rev-vdW-DF2+U predicts that TaFeSr2O6 (P4/mmm) has a total magnetic moment per atom of 0.5 μB per atom.

MACE-MPA-0 (machine-learned potential) gives Zn2Au4ScMg (R-3m) (R-3m ordered phase, 50% dissimilar pairs) a C44 of 15.64 GPa, a highest Gamma-point phonon wavenumber of the calculated cell of 257.7 cm^-1, an E_rel (reference: R-3m ordering, 100% unlike pairs) of 20.80 meV per atom, a VRH Poisson's ratio of 0.393, a polycrystalline longitudinal sound velocity of 3.221 km/s and a polycrystalline transverse sound velocity of 1.351 km/s.

PBEsol+D3(BJ) predicts that Cu2ZnSiTe3S (Pc) has a calculated smallest direct gap of 0.435 eV.

MS1 gives Kr (R-3m) (remark: doubtful: it includes the strain energy of another functional's geometry) an energy with respect to the hexagonal close-packed structure of -0.02 meV per atom.

DFT-HSE06 gives K2SrCd2Te4 (C2/m) (-2.4% biaxial strain in the (010) plane) a calculated VBM–CBM gap of 2.0 eV.

PET-OMat-S (machine-learned potential) predicts that NiW2TiSi4 (Pm) (remark: doubtful: it relaxed to a cell whose proportions differ from the given one's by over 8%) has a lowest Γ-point phonon frequency excluding acoustic modes (imaginary reported as negative) of 85.22 cm^-1.

revTPSS predicts that Ti3C2N (Immm) (at p = 3 GPa) has a calculated VBM–CBM gap of 0.0 eV.

DFT-r2SCAN predicts that TiSiO4 (P21) has an E_f of -3.1 eV atom⁻¹.

DFT-PBEsol predicts that Al6Fe5Mn (P4/mmm) (sheared by +1.12% between the [110] and [001] axes) has an average distance from each atom to its closest neighbor of 2.459 Å, a min. Al–1NN distance of 2.436 Å and a distance from Al to its farthest first-shell neighbor of 2.856 Å.

DFT (LDA) predicts that Sn4VS10 (P-3m1) has a density of electronic states g(E) within roughly 0.4 eV on either side of the Fermi level of 0.218 states/eV per atom, a spin polarization around the Fermi energy of 71.14 % and a largest atomic spin magnetic moment of 1.121 μ_B.

DFT-r2SCAN gives CuPt9Cr2 (I4/mmm) (I4/mmm ordered phase, 67% dissimilar pairs) (remark: doubtful: it includes the strain energy of another functional's geometry) an E_f of -0.3 eV atom⁻¹.

AM05 predicts that MnNi2 (Immm) (remark: not the ground state) has a density of electronic states g(E) within roughly 0.2 eV on either side of the Fermi level of 1.649 states/eV per atom, an average vF of 2.078 10⁵ m/s, a spin polarization around the Fermi energy of 48.85 % and a largest atomic spin magnetic moment of 1.416 μ_B.

DFT-r2SCAN predicts that TiKCs2F6 (Fm-3m) has a total magnetic moment per atom of 0.1 μB per atom.

PET-MAD-S 1.6+D3(BJ) (machine-learned potential) predicts that Al2NP (R3m) (+0.8% (10-10) biaxial strain) has a mean atomic volume of 15 Å³/atom.

r2SCAN+D3(BJ) gives C2H8MgN2O4S2 (P21/c) (at p = 2 GPa) (remark: doubtful) a hole effective mass (harmonic mean over directions) of 3.364 m₀.

DFT-HSE06 predicts that BaCu2Ga5 (Immm) has a density of electronic states g(E) within roughly 0.2 eV on either side of the Fermi level of 0.279 states/eV per atom.

DFT (LDA) predicts that CoCuYP2 (I-4m2) has an E_f of -0.9 eV atom⁻¹.

PET-OMat-S (machine-learned potential) predicts that GaAlNi3Ti (Pmm2) (remark: doubtful) has a lowest Γ-point phonon frequency excluding acoustic modes (imaginary reported as negative) of 102.9 cm^-1.

PET-OMat-S (machine-learned potential) predicts that Ni2ZrAs2 (I4/mmm) has a lowest Γ-point phonon frequency excluding acoustic modes (imaginary reported as negative) of 94.08 cm^-1.

DFT-r2SCAN gives Mg6Cd2S5Te3 (P3m1) an E_f of -1.2 eV atom⁻¹.

PET-MAD-S 1.6 (machine-learned potential) predicts that Zn3Hg4MgTe8 (P3m1) (remark: without LO-TO splitting) has a highest phonon wavenumber at q = 0 (without LO–TO splitting) of 279 cm^-1.

rev-vdW-DF2 gives PbClI (C2/m) a ⟨dNN⟩ (Pb site, 6-fold coordination) of 3.080 Å.

DFT-HSE06 predicts that AlIn2PAs2 (P3m1) (at p = 1.5 GPa) has a calculated smallest direct gap of 1.330 eV and a hole effective mass (harmonic mean over directions) of 0.205 m₀.

vdW-DF-cx predicts that FeCoNi (Pnma) has a total magnetic moment per atom of 1.5 μB per atom. As measured, Fe0.333Co0.333Ni0.333 (alloy, Fm-3m) has a saturation moment per atom of 1.702 μB (5 K, SQUID magnetometry).